When Mg0.4Zn0.6O (alloy, wurtzite, P63mc) is measured, the optical gap is 4.35 eV (film, 298 K, direct-gap plot, excitonic edge, barrier layer, optical transmittance). We ran HSE06 hybrid DFT on ordered Mg0.4Zn0.6O in I-4m2, tetragonal (at p = 1.5 GPa) and found that its theoretical smallest direct gap is 3.154 eV.

When RuIn3 in P42/mnm (+1.6% uniaxial strain along [110]) is calculated with HISS, the theoretical smallest direct gap is 1.161 eV, the energy relative to the unstrained cell is 2.612 meV/atom and the uniaxial stress, positive in tension is 2.364 GPa.

Measurements on unstrained BeO (wurtzite, P63mc) find a band gap of 10.6 eV. When BeO in P42/mnm (-0.5% uniaxial strain along [001]) is calculated with r²SCAN0, the theoretical smallest direct gap is 10.41 eV.

We ran DFT (PBEsol) on GeMn2S4 in I-42m, tetragonal and found that its theoretical smallest direct gap is 1.281 eV.

When MgS in P42/mnm, tetragonal is calculated with HSE06 hybrid DFT, the theoretical smallest direct gap is 4.449 eV.

When Al0.2Ga0.8N (alloy, P63mc) is measured, the band gap is 3.81 eV (film, photoluminescence peak). When Ga4AlN5 in Imm2 is calculated with HSE06 hybrid DFT, the theoretical smallest direct gap is 3.404 eV.

We ran r2SCAN meta-GGA on BeS2TeZn2 in Imm2, orthorhombic and found that its theoretical smallest direct gap is 1.941 eV.

When ordered Mg0.5Cd0.5Se in P-4m2, tetragonal (-1.2% biaxial strain parallel to (001)) is calculated with r2SCAN meta-GGA, the theoretical smallest direct gap is 2.038 eV.

We ran HSE06 hybrid DFT on Mg3S3Se2Zn2 in R3m, rhombohedral and found that its theoretical smallest direct gap is 3.169 eV.

When La2LiNbO6 in P21/c, monoclinic (strained +3% in shear between [001] and [010]) is calculated with r²SCANh, the theoretical smallest direct gap is 4.981 eV.

When Sr4PbTe5 in I4/mmm is calculated with evGW0@r²SCAN, the theoretical smallest direct gap is 2.009 eV.

We ran HSE06 hybrid DFT on Ga2BP3 in Imm2 and found that its theoretical smallest direct gap is 1.923 eV and its hole mass (harmonic mean over directions) is 0.256 m_e.